DFT results

Formula & Space group & System & Functional & Remark & Calculated lowest direct bandgap [eV] & expt. \\
\hline
arsenic triiodide & R-3, rhombohedral & on the r2SCAN+rVV10 structure & mBJ & - & 2.50 & - \\
Ba3Dy2P4S16 & Pbcn, orthorhombic & - & PBE & 4f levels left out & 2.37 & - \\
LiGaSe2 & Pna21 & on the r2SCAN structure & PBE0 & - & 3.86 & band gap = 3.65 eV (single crystal, 298 K) \\
alpha-vanadium pentoxide & Pmmn, orthorhombic & on the r2SCAN+rVV10 structure & r2SCANh & - & 3.26 & smallest direct gap = 2.3 eV (powder, diffuse reflectance) \\
ammonium chloride phase III & - & - & PBEsol & - & 5.12 & - \\
gamma-tungsten trioxide & - & on the r2SCAN structure & r2SCANh & - & 2.77 & smallest direct gap = 3.5 eV (direct optical gap, photoelectrochemical) \\
tin(IV) fluoride & I4/mmm, tetragonal & - & r2SCAN+rVV10, corrected for spin-orbit coupling & - & 4.38 & - \\
M'-yttrium tantalate & P2/c, monoclinic & - & r2SCAN+rVV10, corrected for spin-orbit coupling & - & 4.96 & YTaO4 (C2/c): band gap = 5.0 eV (transmittance) \\
CsCl-type cesium bromide & - & on the r2SCAN+rVV10 structure & an optimally tuned hybrid with spin-orbit coupling & - & 7.41 & band gap = 7.3 eV \\
copper metaborate CuB2O4 & - & - & HSE06+D3 & - & 3.81 & band gap = 4.0 eV (tetragonal, single crystal, optical absorption) \\
aluminum bromide & P21/c, monoclinic & - & HSE06+D3 & - & 5.26 & - \\
rock-salt EuS & Fm-3m & - & HSEsol & - & 0.67 & - \\